DFT results

crystal & symmetry & case & functional & result & experiment \\
\hline
AlN & F-43m & at 9 GPa & SevenNet-0 (machine-learned potential) & cell volume per atom 10 Å³/atom & AlN (P63mc) at ambient pressure: volume = 10.43 Å³/atom (diffraction) \\
Pt$_{4}$CoAl$_{5}$ intermetallic & P4/mmm, no. 123 & +3% shear deformation between [001] and [100] & HSE06 & theoretical electronic band gap 0.0 eV & - \\
Zr4Fe2Pt2SbAs3 & C2 & -3% biaxial strain in the (100) plane & PBEsol & theoretical minimum vertical band gap 1.421 eV & - \\
germanium carbide & R3m, no. 160 & - & PET-OMat-S (machine-learned potential) & cell volume per atom 12 Å³/atom & - \\